Simulation summary

DyRh3B (Pm-3m); DFT (r2SCAN) (remark: 4f moments left out; the magnetic order is undecided); maximum magnetic moment on an individual atom 0.20 μB; magnetization 0.09 T; abs((N_↑ − N_↓)/(N_↑ + N_↓)) at E<sub>F</sub> 2 %; energy advantage of parallel spin alignment over the best alternative arrangement 2 meV per magnetic atom
MoMnP (Pnma); DFT (r2SCAN); maximum magnetic moment on an individual atom 2.31 μB; magnetization 0.00 T; abs((N_↑ − N_↓)/(N_↑ + N_↓)) at E<sub>F</sub> 0.0 %; energy advantage of parallel spin alignment over the best alternative arrangement -78.1 meV per magnetic atom
CsLuMnS<sub>3</sub> (Cmcm); DFT (r2SCAN); maximum magnetic moment on an individual atom 3.99 μB; magnetization 0.00 T; energy advantage of parallel spin alignment over the best alternative arrangement -92 meV per magnetic atom
La5CuGe3 (P63/mcm); DFT (r2SCAN); maximum magnetic moment on an individual atom 0.31 μB; magnetization 0.08 T; abs((N_↑ − N_↓)/(N_↑ + N_↓)) at E<sub>F</sub> 62 %; energy advantage of parallel spin alignment over the best alternative arrangement 14 meV per magnetic atom
CaVHO<sub>2</sub> (I4/mcm); hybrid DFT (HSE06); maximum magnetic moment on an individual atom 1.29 μB; magnetization 0.00 T; energy advantage of parallel spin alignment over the best alternative arrangement -150 meV per magnetic atom
Ni (nickel); DFT (r2SCAN); maximum magnetic moment on an individual atom 0.81 μB; magnetization 0.82 T; abs((N_↑ − N_↓)/(N_↑ + N_↓)) at E<sub>F</sub> 76 %; energy advantage of parallel spin alignment over the best alternative arrangement 92 meV per magnetic atom [experiment: ordered moment 0.6 μB (for Ni, reduced to saturation at 0 K), saturation magnetisation 0.608 T (fcc)]
LaMn<sub>3</sub>Ni<sub>2</sub> (P6/mmm); DFT (r2SCAN); maximum magnetic moment on an individual atom 3.81 μB; magnetization 0.44 T; abs((N_↑ − N_↓)/(N_↑ + N_↓)) at E<sub>F</sub> 20 %; energy advantage of parallel spin alignment over the best alternative arrangement -32 meV per magnetic atom
Ni<sub>3</sub>Sc<sub>2</sub>O<sub>6</sub> (C2/m); r2SCAN+U; maximum magnetic moment on an individual atom 1.68 μB; magnetization 0.00 T; energy advantage of parallel spin alignment over the best alternative arrangement -2 meV per magnetic atom